With Boltzmann equation in PET-MAD, on a structure that the potential relaxed and DFT didn't, we obtain for reidite (O4SiZr) (temperature: 300, grain: 20) a mean lattice thermal conductivity at 300 K by the Boltzmann equation in a learned potential of 15.88 W/(m K), a lattice thermal conductivity in its best direction at 300 K by the Boltzmann equation in a learned potential of 18.36 W/(m K), a lattice thermal conductivity in its worst direction at 300 K by the Boltzmann equation in a learned potential of 10.91 W/(m K), a ratio of the best direction's lattice thermal conductivity to the worst's at 300 K by the Boltzmann equation in a learned potential of 1.68, a mean lattice thermal conductivity with one isotope of each element at 300 K by the Boltzmann equation in a learned potential of 16.21 W/(m K) and a mean width of the phonons, as a share of their frequency, at 300 K by the Boltzmann equation in a learned potential of 0.9 %. Measurements on O4SiZr (zircon, I41/amd) find a thermal conductivity of 5.02 W/(m K) (ceramic, 298 K). Calculations on orthorhombic Cu2P2Th in Pnma, no. 62 (temperature: 300) with Boltzmann equation in PET-MAD, on a structure that the potential relaxed and DFT didn't yield a mean lattice thermal conductivity at 300 K by the Boltzmann equation in a learned potential of 2.91 W/(m K), a lattice thermal conductivity in its best direction at 300 K by the Boltzmann equation in a learned potential of 4.51 W/(m K), a lattice thermal conductivity in its worst direction at 300 K by the Boltzmann equation in a learned potential of 2.08 W/(m K), a ratio of the best direction's lattice thermal conductivity to the worst's at 300 K by the Boltzmann equation in a learned potential of 2.17, a mean lattice thermal conductivity with one isotope of each element at 300 K by the Boltzmann equation in a learned potential of 2.91 W/(m K) and a mean width of the phonons, as a share of their frequency, at 300 K by the Boltzmann equation in a learned potential of 2.4 %. With Boltzmann equation in PET-MAD, on a structure that the potential relaxed and DFT didn't, we obtain for rhombohedral P2SY2Zn in R3m, no. 160 (temperature: 300) a mean lattice thermal conductivity at 300 K by the Boltzmann equation in a learned potential of 7.93 W/(m K), a lattice thermal conductivity in its best direction at 300 K by the Boltzmann equation in a learned potential of 8.82 W/(m K), a lattice thermal conductivity in its worst direction at 300 K by the Boltzmann equation in a learned potential of 6.14 W/(m K), a ratio of the best direction's lattice thermal conductivity to the worst's at 300 K by the Boltzmann equation in a learned potential of 1.44, a mean lattice thermal conductivity with one isotope of each element at 300 K by the Boltzmann equation in a learned potential of 8.02 W/(m K) and a mean width of the phonons, as a share of their frequency, at 300 K by the Boltzmann equation in a learned potential of 1.3 %. Calculations on trigonal CaCd2Sb2 in P-3m1, no. 164 (temperature: 300, grain: 50) with Boltzmann equation in PET-MAD, on a structure that the potential relaxed and DFT didn't yield a mean lattice thermal conductivity at 300 K by the Boltzmann equation in a learned potential of 1.61 W/(m K), a lattice thermal conductivity in its best direction at 300 K by the Boltzmann equation in a learned potential of 1.70 W/(m K), a lattice thermal conductivity in its worst direction at 300 K by the Boltzmann equation in a learned potential of 1.43 W/(m K), a ratio of the best direction's lattice thermal conductivity to the worst's at 300 K by the Boltzmann equation in a learned potential of 1.19, a mean lattice thermal conductivity with one isotope of each element at 300 K by the Boltzmann equation in a learned potential of 1.62 W/(m K) and a mean width of the phonons, as a share of their frequency, at 300 K by the Boltzmann equation in a learned potential of 4.3 %. Experiment gives it a thermal conductivity of 1.06 W/(m K) (295 K, less the electrons' part, measured total less a negligible Wiedemann-Franz part). With Boltzmann equation in PET-OMAD, on a structure that the potential relaxed and DFT didn't, we obtain for rhombohedral GaO3Sc in R3c, no. 161 (temperature: 300) a mean lattice thermal conductivity at 300 K by the Boltzmann equation in a learned potential of 8.57 W/(m K), a lattice thermal conductivity in its best direction at 300 K by the Boltzmann equation in a learned potential of 8.69 W/(m K), a lattice thermal conductivity in its worst direction at 300 K by the Boltzmann equation in a learned potential of 8.51 W/(m K), a ratio of the best direction's lattice thermal conductivity to the worst's at 300 K by the Boltzmann equation in a learned potential of 1.02, a mean lattice thermal conductivity with one isotope of each element at 300 K by the Boltzmann equation in a learned potential of 8.60 W/(m K) and a mean width of the phonons, as a share of their frequency, at 300 K by the Boltzmann equation in a learned potential of 2.5 %. With Boltzmann equation in PET-MAD, on a structure that the potential relaxed and DFT didn't, we obtain for rhombohedral B2CsO6Ta in R-3m, no. 166 (temperature: 300) a mean lattice thermal conductivity at 300 K by the Boltzmann equation in a learned potential of 1.81 W/(m K), a lattice thermal conductivity in its best direction at 300 K by the Boltzmann equation in a learned potential of 2.46 W/(m K), a lattice thermal conductivity in its worst direction at 300 K by the Boltzmann equation in a learned potential of 0.52 W/(m K), a ratio of the best direction's lattice thermal conductivity to the worst's at 300 K by the Boltzmann equation in a learned potential of 4.76, a mean lattice thermal conductivity with one isotope of each element at 300 K by the Boltzmann equation in a learned potential of 1.82 W/(m K) and a mean width of the phonons, as a share of their frequency, at 300 K by the Boltzmann equation in a learned potential of 6.0 %. Calculations on NaReN2 in P63/mmc (temperature: 300) with Boltzmann equation in PET-MAD (on a structure that the potential relaxed and DFT didn't) yield a mean lattice thermal conductivity at 300 K by the Boltzmann equation in a learned potential of 73.00 W/(m K), a lattice thermal conductivity in its best direction at 300 K by the Boltzmann equation in a learned potential of 103.9 W/(m K), a lattice thermal conductivity in its worst direction at 300 K by the Boltzmann equation in a learned potential of 11.1 W/(m K), a ratio of the best direction's lattice thermal conductivity to the worst's at 300 K by the Boltzmann equation in a learned potential of 9.39, a mean lattice thermal conductivity with one isotope of each element at 300 K by the Boltzmann equation in a learned potential of 75.60 W/(m K) and a mean width of the phonons, as a share of their frequency, at 300 K by the Boltzmann equation in a learned potential of 0.6 %. With Boltzmann equation in PET-MAD, on a structure that the potential relaxed and DFT didn't, we obtain for orthorhombic AlBBaO4 in Pccn, no. 56 (temperature: 300) a mean lattice thermal conductivity at 300 K by the Boltzmann equation in a learned potential of 2.06 W/(m K), a lattice thermal conductivity in its best direction at 300 K by the Boltzmann equation in a learned potential of 3.16 W/(m K), a lattice thermal conductivity in its worst direction at 300 K by the Boltzmann equation in a learned potential of 1.22 W/(m K), a ratio of the best direction's lattice thermal conductivity to the worst's at 300 K by the Boltzmann equation in a learned potential of 2.60, a mean lattice thermal conductivity with one isotope of each element at 300 K by the Boltzmann equation in a learned potential of 2.08 W/(m K) and a mean width of the phonons, as a share of their frequency, at 300 K by the Boltzmann equation in a learned potential of 2.3 %. With Boltzmann equation in PET-MAD, on a structure that the potential relaxed and DFT didn't, we obtain for orthorhombic BaBiClO2 in Cmcm, no. 63 (temperature: 300) a mean lattice thermal conductivity at 300 K by the Boltzmann equation in a learned potential of 3.39 W/(m K), a lattice thermal conductivity in its best direction at 300 K by the Boltzmann equation in a learned potential of 5.83 W/(m K), a lattice thermal conductivity in its worst direction at 300 K by the Boltzmann equation in a learned potential of 1.09 W/(m K), a ratio of the best direction's lattice thermal conductivity to the worst's at 300 K by the Boltzmann equation in a learned potential of 5.34, a mean lattice thermal conductivity with one isotope of each element at 300 K by the Boltzmann equation in a learned potential of 3.41 W/(m K) and a mean width of the phonons, as a share of their frequency, at 300 K by the Boltzmann equation in a learned potential of 2.9 %. With Boltzmann equation in PET-OMat, on a structure that the potential relaxed and DFT didn't, we obtain for trigonal CeN2SeTh in P3m1, no. 156 (temperature: 300) a mean lattice thermal conductivity at 300 K by the Boltzmann equation in a learned potential of 9.76 W/(m K), a lattice thermal conductivity in its best direction at 300 K by the Boltzmann equation in a learned potential of 11.62 W/(m K), a lattice thermal conductivity in its worst direction at 300 K by the Boltzmann equation in a learned potential of 6.04 W/(m K), a ratio of the best direction's lattice thermal conductivity to the worst's at 300 K by the Boltzmann equation in a learned potential of 1.92, a mean lattice thermal conductivity with one isotope of each element at 300 K by the Boltzmann equation in a learned potential of 9.88 W/(m K) and a mean width of the phonons, as a share of their frequency, at 300 K by the Boltzmann equation in a learned potential of 1.4 %. With Boltzmann equation in PET-MAD, on a structure that the potential relaxed and DFT didn't, we obtain for trigonal CuO3RhZn in P3m1, no. 156 (temperature: 300) a mean lattice thermal conductivity at 300 K by the Boltzmann equation in a learned potential of 25.99 W/(m K), a lattice thermal conductivity in its best direction at 300 K by the Boltzmann equation in a learned potential of 30.84 W/(m K), a lattice thermal conductivity in its worst direction at 300 K by the Boltzmann equation in a learned potential of 16.28 W/(m K), a ratio of the best direction's lattice thermal conductivity to the worst's at 300 K by the Boltzmann equation in a learned potential of 1.89, a mean lattice thermal conductivity with one isotope of each element at 300 K by the Boltzmann equation in a learned potential of 26.91 W/(m K) and a mean width of the phonons, as a share of their frequency, at 300 K by the Boltzmann equation in a learned potential of 0.7 %. With Boltzmann equation in PET-OMat, on a structure that the potential relaxed and DFT didn't, we obtain for ErSCl in Pmmn (temperature: 300) a mean lattice thermal conductivity at 300 K by the Boltzmann equation in a learned potential of 6.15 W/(m K), a lattice thermal conductivity in its best direction at 300 K by the Boltzmann equation in a learned potential of 10.47 W/(m K), a lattice thermal conductivity in its worst direction at 300 K by the Boltzmann equation in a learned potential of 0.62 W/(m K), a ratio of the best direction's lattice thermal conductivity to the worst's at 300 K by the Boltzmann equation in a learned potential of 16.99, a mean lattice thermal conductivity with one isotope of each element at 300 K by the Boltzmann equation in a learned potential of 6.22 W/(m K) and a mean width of the phonons, as a share of their frequency, at 300 K by the Boltzmann equation in a learned potential of 2.0 %.